In the lab, MnS2 (pyrite, Pa-3) shows a highest zone-centre phonon of 480 cm⁻¹ (powder, Raman scattering in diamond anvil cell). rhombohedral manganese disulphide in R-3m, #166 was studied in rVV10 (remark: without LO-TO splitting), where its highest-frequency Γ mode without LO–TO splitting equals 341 1/cm. Within r²SCAN, trigonal Co2AgAl in P3m1, #156 (+2% uniaxial strain along [1-100]) (remark: without LO-TO splitting) is found to have a highest-frequency Γ mode without LO–TO splitting of 327 1/cm. tetragonal Fe3Ni4Ga in P4/mmm, #123 was studied in GGA-PBEsol (remark: without LO-TO splitting), where its highest-frequency Γ mode without LO–TO splitting equals 296 1/cm. trigonal ZrSn2S4Se2 in P3m1, #156 (-3% uniaxial strain along [11-20]) was studied in rVV10 (remark: without LO-TO splitting), where its highest-frequency Γ mode without LO–TO splitting equals 330 1/cm.